First-principles data

Formula  Space group  System  measured  Functional  Remark  Result
cassiterite (SnO2)  -  uniaxial strain ε = -0.75% along [100]  -  PBE  -  lowest optical-branch frequency at the BZ center (negative for an imaginary mode) 114.1 1/cm
MgNiPBr  Pmm2, #25  -  -  MACE-MPA-0 (machine-learned potential)  doubtful: it relaxed to a cell whose proportions differ from the given one's by over 8%  volume per atom 22.7 A^3/atom
SrPbHf2O6  P4/mmm  -  -  PBE  -  c33 324.7 GPa; c44 74.53 GPa; isotropic Poisson ratio (VRH) 0.263; aggregate compressional wave velocity VP 5.722 km s⁻¹; transverse wave speed cT in a polycrystalline solid 3.247 km s⁻¹; elastic-constant Debye temperature TD 442.1 K
matlockite PbFCl  -  pressurized to 4 GPa  -  PBEsol  -  electron effective mass m* 0.39 m0
ReMoSe4  P-6m2, #187  -  -  SevenNet-l3i5 (machine-learned potential)  doubtful: it includes the strain energy of another functional's geometry  formation enthalpy -0.36 eV/atom
Ge3Hf3N8  Pm, #6  -  -  PBE0@PBE  -  calculated band gap Eg 3.28 eV
Ta3NbO10  Pm, #6  applied [100]–[001] shear of +3%  -  PBE  doubtful: the differences between the cells may be largely numerical noise or rounding  electron effective mass m* 0.65 m0
Co3S4  Fd-3m  -  volume = 14.91 Å³/atom (diffraction)  PBE  -  volume per atom 14.3 A^3/atom
Cd2SSe  Pm, #6  uniaxial strain ε = -1% along [100]  -  PBEsol  -  hole conductivity effective mass (directional harmonic mean) 0.235 m0; strain energy per atom 0.454 meV per atom; σ (uniaxial, tension positive) -0.450 GPa
westerveldite (FeAs)  -  under biaxial strain of -3% in the (001) plane  -  PBEsol  -  first-shell Fe bond distance (max.) 2.475 angstrom; relative change in the (001) interplanar spacing 2.672 %
SiO2  P6222  +1% uniaxial strain along [0001]  SiO2 (amorphous): electron mass = 0.5 m_e (film, tunnelling effective mass, thermally grown thin oxide, Fowler-Nordheim tunnelling)  PBE+D3  -  electron effective mass m* 0.53 m0
GaAlBN3  P3m1  at 7.5 GPa  -  mBJ  -  calculated band gap Eg 4.16 eV